compound & space group & case & method & remark & volume [Å³ per atom] & experiment \\
\hline
Al2PAs & #166 & - & PBEsol & - & 17.0 & - \\
fluorite-type SrCl2 & Fm-3m & +1% biaxial strain in the (110) plane & PBE+D3(BJ) & - & 28.8 & unstrained SrCl2 (Fm-3m): volume = 28.23 Å³/atom (diffraction) \\
luzonite AlGa3As4 & - & - & PBE & - & 23.9 & - \\
Ta3TiC4 & Pm-3m & - & PBEsol & - & 10.7 & - \\
AlB2-type NbB2 & #191 & - & LDA & - & 8.9 & - \\
RhPtNiAl3 & #99 & - & PET-OMat-S (machine-learned potential) & - & 13.4 & - \\
fluorite CdF2 & - & (001) plane strained biaxially by +2.4% & PET-OMAD-S (machine-learned potential) & - & 13.4 & unstrained CdF2 (Fm-3m): volume = 13.03 Å³/atom (diffraction) \\
GaAs & - & (001) plane strained biaxially by +4.5% & Tersoff (force field) & - & 23.7 & unstrained GaAs (F-43m): volume = 22.59 Å³/atom (diffraction) \\
rock-salt SrO & - & (111) plane strained biaxially by -0.5% & PBEsol & - & 16.8 & unstrained SrO (Fm-3m): volume = 17.18 Å³/atom (diffraction) \\
cooperite (PtS) & - & under uniaxial strain of +3% in the [001] direction & GFN1-xTB (tight binding) & doubtful: it relaxed to a cell whose proportions differ from the given one's by over 8% & 18.5 & unstrained PtS (P42/mmc): volume = 18.36 Å³/atom (diffraction) \\
cubic Na2S & - & (110) plane strained biaxially by +1.5% & PBEsol & - & 23.3 & unstrained Na2S (Fm-3m): volume = 23.39 Å³/atom (diffraction) \\
Ti & P6/mmm & - & PBEsol & - & 16.4 & Ti (P63/mmc): volume = 17.66 Å³/atom (diffraction) \\
Pd & Fm-3m & +2.4% uniaxial strain along [001] & PBE & - & 15.4 & unstrained Pd (Fm-3m): volume = 14.75 Å³/atom (diffraction) \\
A15 Nb3In & - & - & r2SCAN+SOC & - & 18.7 & volume = 18.64 Å³/atom (diffraction) \\
HfTiB2 & P4/mmm & - & PET-OMat-S (machine-learned potential) & - & 13.0 & - \\
Pt & - & (001) plane strained biaxially by -1.5% & GFN1-xTB (tight binding) & - & 17.3 & unstrained Pt (Fm-3m): volume = 15.08 Å³/atom (diffraction) \\
cadmium dolomite (CdMgC2O6) & - & - & PET-MAD-S 1.6 (machine-learned potential) & - & 10.3 & volume = 10.30 Å³/atom (diffraction) \\
cristobalite-type BPO4 & I-4 & - & LDA & - & 10.3 & volume = 10.38 Å³/atom (diffraction) \\
3R-LaCuO2 & - & - & PBEsol & - & 17.7 & volume = 18.10 Å³/atom (diffraction) \\
B19 MoIr & Pmma & - & PW91 & - & 15.0 & volume = 14.64 Å³/atom (diffraction) \\
ZrMo & Pm-3m & - & PBEsol & - & 18.0 & - \\
2H-ZnSe & - & - & PBE & - & 23.7 & volume = 22.39 Å³/atom (diffraction) \\
InAl2PAs2 & #119 & (001) plane strained biaxially by +1.5% & LDA & - & 23.4 & - \\
PbS2 & P42/mnm & - & LDA & - & 26.1 & - \\